How well do first-principles methods describe C7H13ClN2O (P-1)?

### Volume
| source | value | notes |
|---|---|---|
| r²SCAN+rVV10 | 8.88 Å³/atom | calculated |
| measured | 9.50 Å³/atom | diffraction |